First-principles data

1. MnFePdNi5 in P4/mmm, +1.6% biaxial strain in the (100) plane: DFT (PBEsol) cell volume per atom 12 Å^3/atom
2. Ti2CN in Cmmm: GFN1-xTB (tight binding) cell volume per atom 10 Å^3/atom
3. Li2CuI3 in P-3m1: PET-OMat-S (machine-learned potential) cell volume per atom 26 Å^3/atom
4. ZnZrO3 in #161: DFT (PBEsol) cell volume per atom 12 Å^3/atom
5. PtAu in #187, [0001] axis strained uniaxially by -1%: DFT (PBEsol) cell volume per atom 16 Å^3/atom
6. TeSe3 in #123, [001] axis strained uniaxially by +0.8%: r2SCAN meta-GGA cell volume per atom 25 Å^3/atom
7. GaAl4BN6 in #8, under an applied pressure of 9 GPa: DFT (PBE) cell volume per atom 10 Å^3/atom
8. ordered Ge0.25Si0.75O2 in #65: rigid-ion Morse (force field) cell volume per atom 9 Å^3/atom
9. In2Al4NSb5 in P3m1, at 4.5 GPa: MACE-MPA-0 (machine-learned potential) cell volume per atom 26 Å^3/atom
10. HfSi in #65: DFT (PBE) cell volume per atom 18 Å^3/atom; vs measured: HfSi (Pnma): volume = 16.97 Å³/atom (diffraction)
11. ordered Sn0.125Ge0.125Si0.75 in #111, under an applied pressure of 6 GPa: MACE-MPA-0 (machine-learned potential) cell volume per atom 21 Å^3/atom
12. wurtzite ZnS: TPSS cell volume per atom 20 Å^3/atom; vs measured: volume = 19.81 Å³/atom (diffraction)
13. palmierite-type Sr3P2O8, +1.6% biaxial strain parallel to (0001): MACE-MPA-0 (machine-learned potential) cell volume per atom 14 Å^3/atom; vs measured: unstrained Sr3P2O8 (R-3m): volume = 12.76 Å³/atom (diffraction)
14. Mo2S3Te in Ima2: MACE-MPA-0 (machine-learned potential) cell volume per atom 20 Å^3/atom
15. CaLa2TiO6 in #148: r2SCAN meta-GGA cell volume per atom 14 Å^3/atom
16. ordered Ba0.5Sr0.5Zr0.5Ti0.5O3 in #216, +2% biaxial strain parallel to (001): MACE-MPA-0 (machine-learned potential) cell volume per atom 14 Å^3/atom